{"formula": "Cr5B4", "sg": "P-4m2", "case": "compare: mixture", "xc": "BEEF-vdW", "E_f (BEEF-vdW) [eV atom⁻¹]": -0.429, "BEEF-vdW ensemble spread in E_form [eV atom⁻¹]": 0.111, "spread of ΔE = E − E(competing-phase mixture) [meV per atom]": 10, "share of ensemble functionals that energetically favor it over the mixture of competing phases [%]": 0.00}
{"formula": "PdCaAs", "sg": "Pnma, no. 62", "case": "compare: elements", "xc": "BEEF-vdW", "E_f (BEEF-vdW) [eV atom⁻¹]": -0.917, "BEEF-vdW ensemble spread in E_form [eV atom⁻¹]": 0.123}
{"formula": "PtY", "sg": "Cmcm, no. 63", "case": "compare: elements", "measured": "PtY (Pnma): formation enthalpy = -208 kJ/mol (powder, direct synthesis calorimetry at 1473 K)", "xc": "BEEF-vdW", "E_f (BEEF-vdW) [eV atom⁻¹]": -1.257, "BEEF-vdW ensemble spread in E_form [eV atom⁻¹]": 0.195}
{"formula": "Zn₂Ca₃S₅", "sg": "Pnma, no. 62", "case": "compare: mixture", "xc": "BEEF-vdW", "E_f (BEEF-vdW) [eV atom⁻¹]": -1.638, "BEEF-vdW ensemble spread in E_form [eV atom⁻¹]": 0.176, "spread of ΔE = E − E(competing-phase mixture) [meV per atom]": 11, "share of ensemble functionals that energetically favor it over the mixture of competing phases [%]": 0.00}